GeS2 in Fdd2 by LDA => computed widest gap near the Fermi level 2.142 eV, computed gap between filled and empty levels 2.142 eV; vs experiment: GeS2 (phase not stated): band gap = 3.4 eV
Ti2ZrMoSe7Te in Pm by HSE06 (remark: doubtful: it includes the strain energy of another functional's geometry) => energy of mixing from Ti2Zr2Se7Te and Ti2Mo2Se7Te in the Pm structure 42.47 meV/atom
ZrS2I2, Cl substituting for I (ClI) in a sheet, site fraction 1/12 by r2SCAN => substitution energy -0.97 eV
MgCd3S3Te in Cm, Sb substituting for Te (SbTe) (next to 3 Cd and 1 Mg), site fraction 1/4 by PBEsol+D3 => computed gap between filled and empty levels 0.000 eV
ScHfMn4 in F-43m, vanadium substituting for Mn, site fraction 1/16 by PBEsol => lattice constant a 6.882 Å, mean distance from the doped site to its 6 nearest neighbours 2.445 Å, change in volume per atom 0.911 %
Si11Ge in C2 by r2SCAN => electron effective mass 0.22 electron masses
Sc2Cu2Bi in P4/mbm by PBEsol => density of states within about 0.2 eV of the Fermi level 0.416 states/eV per atom, shear modulus (Hill average) 45.22 GPa, Young's modulus (Hill average) 116.2 GPa, elastic constant C11 158.1 GPa, elastic constant C12 58.40 GPa, elastic constant C13 65.31 GPa
TaMnPt2 in I4/mmm by PET-OMat-S (machine-learned potential) => bulk modulus 200 GPa
NbSn2ReSe8 in Cm by r2SCAN+rVV10 => density of states within about 0.4 eV of the Fermi level 0.440 states/eV per atom
K3Na3Cd3Sn2PbS12 in C2 by r2SCAN => hole mass (harmonic mean over directions) 0.975 m_e, median energy of the optical transitions 6.058 eV, energy of mixing from KNaCdSnS4 and KNaCdPbS4 in the I-4 structure 0.321 meV/atom
D019 WIr3 by r2SCAN => lattice constant a 5.509 Å, lattice constant c 4.397 Å; vs experiment: a = 5.496, c = 4.39 Å (diffraction)
La3ScZn4 in P4/mmm, (1 1 0) face, film thickness 4.9 Å by HSE06 => work function 3.00 eV
LiLuTe2 in R-3m by PET-OMAD-S (machine-learned potential) => shear modulus (Hill average) 18.06 GPa, Young's modulus (Hill average) 45.95 GPa, elastic constant C11 55.41 GPa, elastic constant C12 21.00 GPa, elastic constant C13 22.71 GPa, elastic constant C33 58.80 GPa
KBaSb in P63/mmc, (11-20) face, film thickness 8.9 Å by PBEsol+D3 => ionization energy 2.80 eV
BaLaFeO4 in I4mm, (100) surface, 3.8 Å film by PBEsol+DMFT => largest lasting moment of a d shell in the paramagnet 4.686 μB, largest instantaneous moment of a d shell 4.715 μB
BiIn3Te6 in P21/m, sheet, 1 layer by HSE06+D3(BJ) => ionization energy 4.69 eV
Zr4AuAs in P4/mcc by LDA (remark: doubtful: it includes the strain energy of another functional's geometry) => formation energy -0.66 eV per atom
Mg2Zr6Co5Ru3 in Pm by SOGGA => density of states within about 0.4 eV of the Fermi level 0.570 states/eV per atom, spin polarisation near the Fermi level 14.34 %, largest spin moment on one atom 0.593 μB
Sc2TiO5 in Cmcm by LDA (remark: doubtful: it includes the strain energy of another functional's geometry) => formation energy -3.73 eV per atom
FeZrF6 in Fm-3m, neutral Fe vacancy, 32-atom cell, from the pure elements by PBEsol => formation energy 1.64 eV
Nb3VAs4Te4 in C2 by PBEsol => magnetic moment 0.09 μB per atom
barium yttrium oxide in Fd-3m by mBJ => hole mass (harmonic mean over directions) 1.696 m_e
MgZn2Se2Te in Cm, (0 1 0) face, film thickness 8.3 Å by PBEsol => ionization energy 5.72 eV
Au3Ag7Sn in P3m1, neutral Ag on the Au site (AgAu), 33 atoms/cell by PBEsol => density of states within about 0.4 eV of the Fermi level 0.286 states/eV per atom
PdNi3GeSi3 in R3, neutral Ni vacancy (VNi), 32 atoms/cell by PBEsol (remark: doubtful: the average over energy may be far from the value at the Fermi level itself, and can even change the other way) => density of states within about 0.4 eV of the Fermi level 0.400 states/eV per atom
3R-niobium(IV) selenide in R3m, Bi substituting for Se (BiSe) (site 1 of 2), site fraction 1/32 by r2SCAN+SOC (remark: doubtful: the cells may differ in a second way, such as a distortion that only some of them made, so their differences needn't come from the stated change) => density of states within about 0.4 eV of the Fermi level 0.597 states/eV per atom
PtNi3 in R-3m by LDA => magnetic moment 0.56 μB per atom; vs experiment: Ni0.75Pt0.25 (alloy): saturation moment per atom = 0.44 μB
Ta2Nb2C3 in R-3m by PBEsol => volume 12.2 Å³ per atom
Mn8FeNi3As4 in P-43m by r2SCAN (remark: doubtful: it includes the strain energy of another functional's geometry) => energy of mixing from Mn2FeAs and Mn2NiAs in the F-43m structure -0.131 meV/atom
dithallium carbonate in C2/m, (0 0 1) face, film thickness 6.4 Å by PBEsol => ionization energy 5.42 eV
BaSr2Sc2O6 in I4/mmm, neutral Sc on the Sr site (ScSr), 33 atoms/cell by r2SCAN+D3(BJ)-ATM (remark: doubtful: the moment doesn't fit the electron count, so bands are partly filled on this k-mesh) => net spin moment of the cell 0.500 μB, largest spin moment on one atom 0.036 μB
Hf2Pt2InSb in I-42d, (1 1 0) face, film thickness 6.7 Å by r2SCAN+D3(BJ) => surface energy 2.13 J/m²